Simulation summary

Task: estimate the PBE+U result for Rb3FeF5 (rubidium iron fluoride) in P4/mbm.
Answer: largest atomic spin magnetic moment 3.770 μ_B

Task: estimate the PET-OMAD-S (machine-learned potential) result for the Y-Hg compound YHg in Pm-3m.
Answer: polycrystalline longitudinal elastic wave velocity v_l 3.236 km s⁻¹, speed of sound (shear waves, polycrystal) 1.646 km s⁻¹ and Debye characteristic temperature from elastic data 188.9 K

Q: What does r2SCAN+D3(BJ) give for Se1 Te3 W2 in Pm (uniaxially strained by +1.5% along [010])?
A: The cell length a is 6.172 angstrom, the length of lattice vector b is 3.488 angstrom, the lattice parameter c is 13.97 angstrom, the density is 9.173 g/cm3, the average nearest-neighbour interatomic distance is 2.681 angstrom and the minimum distance from Se to its nearest neighbors is 2.521 angstrom.

Measurements on unstrained FeNi3 (Pm-3m) find a volume of 11.14 Å³/atom (diffraction).
Q: What does SevenNet-0 (machine-learned potential) give for L12 FeNi3 (uniaxially strained by +0.5% along [001])?
A: The average volume per atom is 11.0 A^3/atom.

Task: estimate the DFT (PBE) result for fluorite-type SrCl2 (+2% biaxial strain parallel to (001), zero out-of-plane strain).
Answer: electron effective mass 0.39 m₀

Q: What does PET-OMat-S (machine-learned potential) give for ZrW5N6 (zirconium tungsten nitride) in C2/m?
A: The average volume per atom is 11.1 A^3/atom.

Q: What does PBE+U give for Cu2V3TaO8 (copper vanadium tantalum oxide) in R-3m?
A: The net spin moment is 0.43 μB/atom.

Q: What does rSCAN give for a freestanding sheet of Cr1 Ge1 Te3?
A: The net spin moment is 0.60 μB/atom.

Task: estimate the DFT (PBE) result for C1 Hf1 N2 Nb2 in Imm2 (uniaxially strained by +1.2% along [010]).
Answer: density of states within about 0.2 eV of the Fermi energy 0.322 states/eV per atom

Q: What does DFT (PBE) give for the Au-Cu-Sn compound AuCu5Sn6 in C2/m (uniaxially strained by +0.5% along [100])?
A: The average volume per atom is 20.2 A^3/atom.

Task: estimate the CHGNet 0.3.0 (machine-learned potential) result for C7 Si6 Sn1 in R3m (applied [0001]–[1-100] shear of +2.25%).
Answer: energy relative to the unstrained structure 1.150 meV atom⁻¹ and tangential stress 1.343 GPa

As measured, SiC (phase not stated) has a shear modulus of 192 GPa. As measured, SiC (α, P63mc) has a Young's modulus of 410 GPa (ceramic).
Task: estimate the GFN1-xTB (tight binding) result for 2H-SiC in P63mc.
Answer: G_H 132.9 GPa, E_VRH 327.2 GPa, C11 396.6 GPa, C12 121.8 GPa, C13 80.01 GPa and C33 469.4 GPa

Task: estimate the DFT (PBE) result for Cd4 S1 Se2 Te1 in P3m1.
Answer: G_H 13.99 GPa, E_VRH 37.90 GPa, C11 62.92 GPa, C12 36.17 GPa, C13 30.19 GPa and C33 71.80 GPa

Task: estimate the rev-vdW-DF2 result for Ge3 Si1 in P3m1 ((0001) biaxial strain, ε = +2.4%).
Answer: avg. in-plane stress (+ = tension) 3.336 GPa

Task: estimate the DFT (PBEsol) result for C2 Si1 W1 in P3m1 (+1% biaxial strain parallel to (0001), zero out-of-plane strain).
Answer: average nearest-neighbour interatomic distance 1.946 angstrom, minimum distance from W to its nearest neighbors 2.008 angstrom and longest W bond length in the first coordination shell 2.108 angstrom

Experiment gives MoSe2 (P63/mmc) an electron mass of 0.8 m_e (monolayer).
Q: What does GFN1-xTB (tight binding) give for 3R-MoSe2 (remark: doubtful: it relaxed to a cell whose proportions differ from the given one's by over 8%)?
A: The electron effective mass is 0.93 m₀.

Q: What does rev-vdW-DF2 give for Cu1 H12 N2 O6 Sn1 in P-1?
A: The largest atomic spin magnetic moment is 0.577 μ_B.

Q: What does DFT (r2SCAN) give for Ba2FeTaO6 (barium iron tantalum oxide) in P4/mmm (uniaxial [110] strain of -4.5%, laterally clamped) (remark: not the ground state)?
A: The density of states within about 0.2 eV of the Fermi energy is 0.155 states/eV per atom, the DOS spin polarization near E_F is -68.23 %, the largest atomic spin magnetic moment is 3.911 μ_B, the energy relative to the unstrained structure is 31.29 meV atom⁻¹ and the uniaxial tensile stress (negative in compression) is -16.47 GPa.

Task: estimate the DFT (PBE) result for α-MnTe in P63/mmc ((0001) biaxial strain, ε = -3%) (remark: doubtful).
Answer: density of states within about 0.2 eV of the Fermi energy 0.104 states/eV per atom

Q: What does MACE-MPA-0+D3(BJ) (machine-learned potential) give for Cu2InGaO4 in P-3m1?
A: The average volume per atom is 12.6 A^3/atom.

Task: estimate the PET-OMat-S (machine-learned potential) result for MgZn2O3 in P3m1 (-0.75% biaxial strain in the (10-10) plane).
Answer: energy relative to the unstrained structure 0.782 meV atom⁻¹ and avg. in-plane stress (+ = tension) -1.344 GPa

Task: estimate the SevenNet-0 (machine-learned potential) result for Cd3 Mg1 Se2 Te2 in P3m1.
Answer: formation energy per atom -0.68 eV/atom

Task: estimate the MACE-MPA-0 (machine-learned potential) result for I1 N1 Pt2 in P-4m2.
Answer: average volume per atom 19.3 A^3/atom

In experiments on CaTiO3 (perovskite, Pnma), the transverse speed of sound is 5.07 km/s (isotropic aggregate value). In experiments on unstrained CaTiO3 (orthorhombic, Pnma), the longitudinal speed of sound is 8.84 km/s (polycrystal). In experiments on unstrained CaTiO3 (perovskite, Pnma), the Poisson's ratio is 0.25 and the Debye temperature is 750 K (from elastic constants, from room-temperature mean sound velocity).
Task: estimate the DFT (PBE) result for CaTiO3 (calcium titanium oxide) in Pm-3m (lattice fixed to that of SrTiO3).
Answer: Poisson's ratio (Hill) 0.238, polycrystalline longitudinal elastic wave velocity v_l 8.555 km s⁻¹, speed of sound (shear waves, polycrystal) 5.014 km s⁻¹ and Debye characteristic temperature from elastic data 719.0 K

Task: estimate the DFT (r2SCAN) result for KNbO3 (potassium niobium oxide) in Amm2 (starting from the Pm structure).
Answer: theoretical minimum direct energy gap 3.265 eV

Task: estimate the DFT (PBE) result for B1 C1 Cr1 La1 in P41.
Answer: formation energy per atom -0.02 eV/atom

Task: estimate the DFT (PBEsol) result for Ge1 O4 Sn1 in Cmmm (lattice fixed to that of TiGeO4).
Answer: lowest zone-center optical phonon frequency (negative if imaginary) -60.63 cm-1, direction-averaged optical dielectric constant 4.118 and polarization-averaged long-wavelength refractive index 2.029

Q: What does DFT (LDA) give for InGaSe2 (indium gallium selenide) in P-3m1 ((0001) biaxial strain, ε = -2.4%)?
A: The m_h* (harmonic average over directions) is 0.217 m₀, the energy relative to the unstrained structure is 10.42 meV atom⁻¹ and the avg. in-plane stress (+ = tension) is -2.695 GPa.

Task: estimate the Stillinger-Weber (force field) result for S1 Se2 Te1 Zn4 in I-4.
Answer: average volume per atom 23.5 A^3/atom

Q: What does DFT (PBEsol) give for MgZn5O6 (magnesium zinc oxide) in P3m1 (uniaxially strained by -1.5% along [1-100])?
A: The electron effective mass is 0.18 m₀.

Q: What does MACE-MPA-0 (machine-learned potential) give for NaBiTi2O6 in P4mm?
A: The lowest zone-center optical phonon frequency (negative if imaginary) is 88.02 cm-1.

Task: estimate the DFT (r2SCAN) result for O8 P1 V1 Y2 in I-4m2 ((001) biaxial strain, ε = -2%).
Answer: energy relative to the unstrained structure 8.952 meV atom⁻¹ and avg. in-plane stress (+ = tension) -5.633 GPa